First-principles data

| Formula | Symmetry | Case | Method | Atomic volume [Å³/atom] | measured |
|---|---|---|---|---|---|
| YZn3 | Fm-3m | at 3 GPa | PBEsol | 16.6 | YZn3 (Pnma) at ambient pressure: volume 18.62 Å³/atom (diffraction) |
| Ti3MoSi8 | P2/m | - | PBE | 14.1 | - |
| Co2Ni3Si10 | C2/m | +1% biaxial strain in the (001) plane | PBE | 13.2 | - |
| Pd3Sn | Pmmn | +0.8% biaxial strain in the (100) plane | PET-OMat-S (machine-learned potential) | 16.6 | unstrained Pd3Sn (Pm-3m): volume 15.61 Å³/atom (diffraction) |